Task: estimate the r²SCAN result for TiRuPtCu (space group Pmmm).
Answer: cell parameter a 3.498 angstrom, b-axis length 3.876 angstrom, cell length c 4.065 angstrom, mass density 12.28 g/cm^3 and ⟨d_NN⟩ 2.611 angstrom

Q: What does HSE give for ThNF (space group R-3m)?
A: The calculated band gap is 3.27 eV.
In the lab, it shows a band gap of 3.0 eV (approximate experimental value).

Q: What does vdW-DF3-opt2 give for the yttrium cobalt ruthenium phosphide Y2CoRu3P4 (space group C222) (+2% biaxial strain in the (001) plane)?
A: The DOS near E_F (about ±0.2 eV) is 0.566 states/eV per atom.

Q: What does GGA-PBEsol give for Fr2NbOF5 (space group I4mm)?
A: The ε_s is 7.7.